Computed values

Calculations on zincblende AlSb with PBE0 yield a calculated energy gap of 2.4 eV. Measurements on it find a band gap of 1.63 eV (300 K).
With DFT-LDA, we obtain for PbGeSeTe in R3m (on the lattice of PbSnSeTe) a calculated energy gap of 0.6 eV.
Calculations on BaMg2Sb2 in P-3m1 with AM05 yield a calculated energy gap of 1.1 eV.
With PBE0, we obtain for rutile SnO2 in P42/mnm a calculated energy gap of 3.5 eV. Experimentally, it has a band gap of 3.7 eV (n-type).
With GGA-PBEsol, we obtain for MgS2 in Pa-3 a calculated energy gap of 2.3 eV.
With HSE06@PBE, we obtain for buetschliite (K2CaC2O6) a calculated energy gap of 6.5 eV.
Calculations on zincblende CdSe with PBE0@PBE yield a calculated energy gap of 2.1 eV. When it is measured, the band gap is 1.7 eV (zincblende, 300 K).
Calculations on ordered Mg0.5Cd0.5Te in Cm with HSE06@PBE yield a calculated energy gap of 2.3 eV.
With HSE06@PBE, we obtain for antifluorite Li2Te in Fm-3m a calculated energy gap of 3.1 eV.
With HSE06@PBE, we obtain for diamond (C) (at 10 GPa) a calculated energy gap of 5.3 eV. In experiments on C (diamond, Fd-3m), the band gap is 5.47 eV (undoped).
With r2SCAN+D4, we obtain for cubic Na2S (+1% biaxial strain in the (001) plane) a calculated energy gap of 3.1 eV.
With PBEsol+D3(BJ), we obtain for wurtzite AlN in P63mc (+1% biaxial strain in the (0001) plane, other dimensions held) a calculated energy gap of 3.9 eV. When unstrained AlN (adamantine, P63mc) is measured, the band gap is 6.2 eV (300 K).
Calculations on diamond cubic Si in Fd-3m with GW (G0W0 from PBE) yield a calculated energy gap of 1.1 eV. Measurements on it find a band gap of 1.11 eV (diamond, 298 K).
With DFT-LDA, we obtain for L12-ordered Au3Cu a calculated energy gap of 0.0 eV. As measured, it has a band gap of 0 eV (ordered L1_2, metallic, no gap).
Calculations on NiAs in P63/mmc (on the lattice of NiSb) with GGA-PBE yield a calculated energy gap of 0.0 eV. Experimentally, unstrained NiAs (niccolite, P63/mmc) has a band gap of 0 eV (metallic, no gap).
Calculations on rocksalt BaSe with GW (G0W0 from PBE) yield a calculated energy gap of 3.1 eV. When it is measured, the band gap is 3.7 eV.
With GGA-PBE, we obtain for A15 Nb3Si in Pm-3n a calculated energy gap of 0.0 eV. Experiment gives Nb3Si (Pm-3n) a band gap of 0 eV (a metal, no gap).
With GGA-PBEsol, we obtain for V in Im-3m (at 4 GPa) a calculated energy gap of 0.0 eV. Experimentally, V (Im-3m) at ambient pressure has a band gap of 0 eV (a metal, no gap).
Calculations on WGeC2 in R3m with LAK yield a calculated energy gap of 0.0 eV.
With GGA-PBEsol, we obtain for Hf2WCN2 in P3m1 a calculated energy gap of 0.0 eV.
Calculations on stishovite (SiO2) (at 4 GPa) with B3LYP yield a calculated energy gap of 8.1 eV. In experiments on SiO2 (P42/mnm) at ambient pressure, the optical gap is 8.75 eV (single crystal, 290 K, optical absorption threshold).
With RPBE, we obtain for alpha-LiAlO2 in R-3m (-1.5% uniaxial strain along [0001]) a calculated energy gap of 6.6 eV.
Calculations on ordered InSe0.5S0.5 in R3m with HSE06@PBE yield a calculated energy gap of 1.1 eV.
Calculations on SrZn2As2 in P-3m1 with GGA-PBEsol yield a calculated energy gap of 0.3 eV.
Calculations on PbSnSe2 in R-3m with HSE06@PBE (remark: doubtful: the step to a band edge, which was taken from another method's bands, may not hold here) yield a calculated energy gap of 0.0 eV.
Calculations on ordered In0.5Al0.5Sb in P-4m2 (on the lattice of GaAlSb2) with HSE yield a calculated energy gap of 1.3 eV.
Calculations on ordered Sc0.5In0.5N in P4/mmm with GW (G0W0 from LDA) yield a calculated energy gap of 1.3 eV.
With GGA-PBEsol, we obtain for HfZrTi2N4 in Cmmm a calculated energy gap of 0.0 eV.
With rev-vdW-DF2, we obtain for D022-TiGa3 in I4/mmm a calculated energy gap of 0.0 eV. In experiments on it, the band gap is 0 eV (tetragonal, a metal, no gap).
With PBE0, we obtain for zinc-blende AlAs in F-43m (+0.5% uniaxial strain along [001]) a calculated energy gap of 2.8 eV. In experiments on unstrained AlAs (F-43m), the band gap is 2.17 eV (298 K).
Calculations on rocksalt TaC (at 8 GPa) with DFT-LDA yield a calculated energy gap of 0.0 eV.
Calculations on AuIn2Sn in P-6m2 with r2SCAN+SOC yield a calculated energy gap of 0.0 eV.